Simulation summary

Compound  Symmetry  Case  Theory  Remark  Result  observed
MnFeCo6  P4/mmm  on the lattice of MnFePt6  revPBE  -  net moment 2.19 μB/atom  -
CoPd  P-6m2  -  revPBE  -  density of states within about 0.2 eV of the Fermi level 0.987 states/eV per atom; mean Fermi velocity 3.454 10⁵ m/s; spin polarisation near the Fermi level -73.49 %; largest spin moment on one atom 1.979 μB  CoPd (phase not stated): ordered moment 1.97 μB (for Co, neutron diffraction)
CrMnTe2  P-3m1, No. 164  -  DFT (PBEsol)  -  volume 20.8 Å³/atom  -
bismuth oxyselenide (Bi2O2Se)  I4/mmm, No. 139  [100]–[001] shear strain: +3%  DFT (LDA)  -  energy relative to the unstrained cell 0.969 meV/atom; shear stress 0.582 GPa  -
W4S3Se5  Cm  +1.5% biaxial strain in the (100) plane  PBE+D3(BJ)  -  longest distance from Se to its first shell of neighbours 2.546 Å; strain normal to the (100) plane -0.531 %  -
VNbC2  P-6, No. 174  using the TaNbC2 cell parameters  DFT (r2SCAN)  -  mean distance to the nearest neighbour 2.129 Å; mean distance from the V site to its first shell of neighbours 2.142 Å  -
NiMo2  Fm-3m, No. 225  -  PET-OMat-S (machine-learned potential)  without LO-TO splitting  top optical phonon 193 cm-1  -
θ-aluminum oxide  -  [001]–[010] shear strain: +3.38%  vdW-DF2  -  calculated smallest direct gap 4.615 eV  unstrained Al2O3 (R-3c): band gap 9.0 eV
Ga2AlBAs4  Pm, No. 6  +1.5% strain along [100], no Poisson relaxation  MS2  -  hole mass (harmonic mean over directions) 0.164 m_e  -
Bi3SbSe2Te4  -  2D sheet  PBE0@PBE  -  calculated band gap 2.02 eV  -
C15 NbCo2  -  biaxially strained by +2% in the (001) plane  DFT (PBE)  -  density 9.040 g/cm³; mean distance to the nearest neighbour 2.503 Å; shortest distance from Nb to its first shell of neighbours 2.754 Å; longest distance from Nb to its first shell of neighbours 2.931 Å; strain normal to the (001) plane -1.823 %  -
MoReS4  -  2D sheet, +1.5% in-plane biaxial strain  DFT (r2SCAN)  -  mean distance to the nearest neighbour 2.385 Å; height between the outermost atoms 3.147 Å; shortest distance from Mo to its first shell of neighbours 2.407 Å; longest distance from Mo to its first shell of neighbours 2.453 Å  -